GGA-PBEsol run on PtO2F (C2221, no. 20) (remark: doubtful: two programs disagree under PBEsol) finished: N(E) within ~0.2 eV of E_F = 0.725 states/eV per atom
PBEsol+D3(BJ) run on Rb2SCl6 (Fm-3m, no. 225), -0.5% uniaxial deformation along [111] (remark: without LO-TO splitting) finished: highest-frequency Γ mode without LO–TO splitting = 360 cm⁻¹
r2SCANh run on In3P2As (C222, no. 21) finished: volume = 26.4 Å³ per atom
LDA run on SnCdPb2Te4 (P4mm, no. 99) (remark: without LO-TO splitting) finished: highest-frequency Γ mode without LO–TO splitting = 118 cm⁻¹
GGA-PBEsol run on HfBa2S4 (I4/mmm, no. 139) (remark: without LO-TO splitting) finished: highest-frequency Γ mode without LO–TO splitting = 372 cm⁻¹
SevenNet-l3i5 (machine-learned potential) run on TiWSi3C5 (P3m1, no. 156), -2.4% uniaxial deformation along [11-20] finished: volume = 11.4 Å³ per atom
r²SCAN run on Ni2TiTaGe4 (P4mm, no. 99), P = 10 GPa finished: volume = 13.8 Å³ per atom
AM05 run on Bi2MgSrRb2 (P-4m2, no. 115) (remark: without LO-TO splitting) finished: highest-frequency Γ mode without LO–TO splitting = 175 cm⁻¹
PET-MAD-S 1.6+D3(BJ) (machine-learned potential) run on Mg3ZnO4 (R-3m), +1.6% uniaxial strain along [1-100] finished: average lattice thermal conductivity at 300 K = 12.16 W/mK, κ_L (⊥ c, 300 K) = 14.88 W/mK, lattice thermal conductivity in the c direction at 300 K = 6.723 W/mK, direction-averaged lattice contribution to the thermal conductivity at 300 K with every element isotopically pure = 12.70 W/mK
GGA-PBEsol run on Al4Cu2NiIr (Pmmm, no. 47) (remark: without LO-TO splitting) finished: highest-frequency Γ mode without LO–TO splitting = 403 cm⁻¹
GGA-PBEsol run on MgZr2Sn (I4/mmm) finished: electrical resistivity at 300 K = 16.9 μΩ·cm
HSE06 run on Cd2PAt (I-42d) finished: volume = 33.6 Å³ per atom
r²SCAN run on GaAg2LuS4 (I-4, no. 82) finished: effective mass of electrons = 0.29 mₑ
r²SCAN run on Al2CoSi (P63/mmc, no. 194) finished: volume = 13.1 Å³ per atom
LDA run on RbMgSb (P4/nmm) finished: direction-averaged hole mass m_h (harmonic mean) = 0.460 mₑ, G_H = 14.69 GPa, Hill Young's modulus E_H = 37.07 GPa, C11 = 56.93 GPa, C12 = 9.13 GPa
r²SCAN run on Al3Cu2Rh (P4/mmm, no. 123) finished: N(E) within ~0.2 eV of E_F = 0.328 states/eV per atom, direction-averaged Drude plasma frequency = 5.882 eV, intraband plasma frequency ω_p (E ∥ ab) = 5.986 eV, ħω_p,c = 5.667 eV, directionally averaged resistivity–mean free path product = 11.48 10⁻¹⁶ Ω m², product of resistivity and electron mean free path in the ab plane = 12.80 10⁻¹⁶ Ω m²
MACE-MPA-0 (machine-learned potential) run on ScLuAs2O8 (I-4, no. 82) finished: ΔE_f = -2.45 eV/atom
GGA-PBEsol run on ScZr3 (P-6m2) finished: N(E) within ~0.2 eV of E_F = 1.130 states/eV per atom, mean Fermi speed = 2.289 10⁵ m/s, G_H = 41.79 GPa, Hill Young's modulus E_H = 108.0 GPa, C11 = 147.7 GPa, C12 = 51.21 GPa
r²SCAN run on TeO2 (Fdd2), at 10 GPa finished: volume = 13.4 Å³ per atom; vs observed: TeO2 (P41212) at ambient pressure: volume = 14.70 Å³/atom (diffraction)
r²SCAN run on Cu2GaScS4 (I-42m) finished: effective mass of electrons = 0.87 mₑ
GGA-PBEsol run on AlGaAu2O4 (Pnnm, no. 58) finished: calculated min. direct gap = 0.352 eV
HSE06 run on Hg4ZnS5 (R3m) finished: calculated band gap E_g = 0.69 eV
vdW-DF-cx run on YCdAsSe (R3m, no. 160) finished: volume = 31.0 Å³ per atom
GGA-PBEsol run on AuRb2Cs2Br3 (Cmmm, no. 65) finished: calculated band gap E_g = 3.35 eV